* Cu3Pd3Sb2 (copper palladium antimonide) (I-4m2): MACE-MPA-0 (machine-learned potential) bulk modulus 114 GPa
* InGaAl2O6 (indium gallium aluminum oxide) (R3), uniaxial strain ε = +4.5% along [1-100]: PBE lattice constant c 13.64 Å, density 5.387 g/cm³, mean distance to the nearest neighbour 1.925 Å, shortest distance from O to its first shell of neighbours 1.869 Å, longest distance from O to its first shell of neighbours 2.303 Å, mean transverse strain -1.206 %
* corundum-type Ga2O3, (0001) in-plane biaxial strain of -3%: optB88-vdW mean electron mass 0.25 electron masses [measured: Ga2O3 (alpha (corundum, rhombohedral), R-3c): electron mass = 0.297 m_e (film, in the basal plane, infrared ellipsometry)]
* BaNaP6 (barium sodium phosphide) (Cm), +3.38% [001]/[010] shear strain: RPBE+D3 density of states within about 0.2 eV of the Fermi level 0.195 states/eV per atom